PbZnTe2 (space group P-4m2), on the lattice of HgZnTe2; r2SCAN (remark: without LO-TO splitting); maximum zone-center phonon frequency (no LO-TO splitting): 221 cm-1
LuVO₄ (lutetium orthovanadate) (space group Cmcm); r²SCAN+rVV10; atomic volume: 14.0 Å^3/atom; vs expt.: LuVO4 (I41/amd): volume 12.80 Å³/atom (298 K, diffraction)